Simulation summary

With MACE-MPA-0+D3(BJ) (machine-learned potential), we obtain for orthorhombic lithium tantalate (LiTaO3) (space group Cmcm) a volume of 14.3 Å^3/atom. When LiTaO3 (R3c) is measured, the volume is 10.57 Å³/atom (293 K, diffraction).
Calculations on Al2PSb (space group P4/mmm) (at 3 GPa) with r2SCAN+D3(BJ) yield a volume of 19.0 Å^3/atom.